First-principles data

[r²SCAN+SOC] Zr2TiCo2Si3 (Cmc21), +1% biaxial strain in the (001) plane: electronic density of states near the Fermi level (within about 0.4 eV) = 0.740 states/eV per atom
[SCAN] MoAl5 (P321): electronic density of states near the Fermi level (within about 0.4 eV) = 0.231 states/eV per atom
[MACE-MPA-0 (machine-learned potential)] WRu3NiSi5 (P4mm): V/N = 13 Å³/atom
[DFT-HSE06] HfNi4Au (F-43m): ΔH_f = -0.4 eV/atom
[MACE-MPA-0 (machine-learned potential)] CdGa4Sb4S (R3m), under uniaxial strain of +1.6% in the [11-20] direction: V/N = 29 Å³/atom
[MACE-MPA-0 (machine-learned potential)] simple cubic bismuth (Pm-3m): V/N = 35 Å³/atom; vs observed: Bi (R-3m): volume 35.39 Å³/atom (diffraction)
[DFT-PBEsol] La3Cu4Ge4 (I-43m): R(589 nm) = 59.41 %, n at 589 nm = 2.796, extinction coefficient at 589 nm = 3.626, n at 193 nm = 1.074, extinction coefficient at 193 nm = 2.032
[DFT-PBEsol] Zr8OsRu (P-1), under uniaxial strain of -1.6% in the [001] direction: computed band gap = 0.0 eV
[DFT (LDA)] Ca3MgZn2N2As2 (Pm), in the Ca3CdZn2N2As2 lattice: computed direct gap E_g,dir = 0.332 eV
[vdW-DF2] BiBr3 (bismuth tribromide) (P21/c), +1% axial strain along [010] at fixed cross-section: electron effective mass = 0.67 mₑ
[DFT-r2SCAN] clinopyroxene manganese metagermanate, non-spin-polarized: theoretical density = 4.923 g/cc, mean distance to the closest neighbouring atom = 1.860 Å; vs observed: MnGeO3 (orthopyroxene, Pbca): density 4.777 g/cm³ (calculated from lattice constants, X-ray diffraction)
[MACE-MPA-0 (machine-learned potential)] TaTi2O6 (P312): total energy with respect to the P-31m configuration with 67% unlike-atom pairs = 50.60 meV per atom
[DFT-PBEsol] CsNa2SbSe4 (I-42m): computed direct gap E_g,dir = 1.518 eV
[PET-MAD-S 1.6 (machine-learned potential)] MgHfNbAg (P4mm): V/N = 19 Å³/atom
[PET-OMat-S (machine-learned potential)] CoPd3Au2Sn8 (Pm): lowest zone-center optical phonon frequency (negative if imaginary) = 40.50 cm^-1
[GW (G0W0@PBEsol)] ordered Cd0.25Hg0.25Zn0.5Te (Pm): computed band gap = 1.2 eV
[DFT-PBEsol] CsSrH3 (Pm-3m) (remark: without LO-TO splitting): top zone-centre optical mode = 1059 cm^-1
[DFT-PBEsol] Si3Ge5O16 (P1), at 3 GPa: electron effective mass = 0.44 mₑ
[DFT-r2SCAN] Zn4P6N12S (I-43m), -4.5% uniaxial strain along [111], other dimensions held (remark: doubtful): directionally averaged hole effective mass (harmonic mean) = 1.883 mₑ
[DFT-HSE06] ScInTeS5 (P1): electron effective mass = 0.99 mₑ
[r²SCAN+D3(BJ)] C10H22 (decane) (P-1), under 1 GPa pressure: V/N = 7 Å³/atom; vs observed: C10H22 (P-1) at ambient pressure: volume 7.93 Å³/atom (150 K, diffraction)
[HSE03] PdCu2Zn2 (R-3m): computed band gap = 0.0 eV
[SOGGA11] YSc2InN4 (Cm): directionally averaged hole effective mass (harmonic mean) = 0.675 mₑ
[DFT-HSE06] FrK2NbO4 (I-42m): cell parameter a = 6.527 Å, lattice parameter c = 8.405 Å, theoretical density = 4.250 g/cc, mean distance to the closest neighbouring atom = 2.227 Å, shortest Nb nearest-neighbour distance = 1.848 Å, distance from Nb to its farthest first-shell neighbor = 1.848 Å
[PBEsol+D3(BJ)] TeAsI (P3m1): V/N = 29 Å³/atom
[DFT-r2SCAN] ScCu (Pm-3m), on the lattice of ScAg: bulk modulus = 46 GPa
[PET-MAD-S 1.6 (machine-learned potential)] Li2Se2BiPS2 (Pm): ΔH_f = -0.7 eV/atom
[DFT (LDA)] Co2P2O7 (C2/m), spins parallel: electronic density of states near the Fermi level (within about 0.4 eV) = 0.600 states/eV per atom, DOS spin polarization near E_F = -97.71 %, largest atomic spin magnetic moment = 2.572 μB
[GW (G0W0@PBE)] ordered Mg0.5Zn0.5TeO4 (P2): computed direct gap E_g,dir = 3.200 eV
[DFT-r2SCAN] RbAu3S2 (C2/m): average distance from the Au site to the atoms in its nearest-neighbour shell = 3.031 Å
[DFT-HSE06] W2MnTe4Se2 (P3m1) (remark: not the ground state): magnetic moment = 0.3 μB/atom
[DFT-PBEsol] AgInSe2 (silver indium diselenide) (R-3m): V/N = 22 Å³/atom; vs observed: AgInSe2 (I-42d): volume 27.00 Å³/atom (diffraction)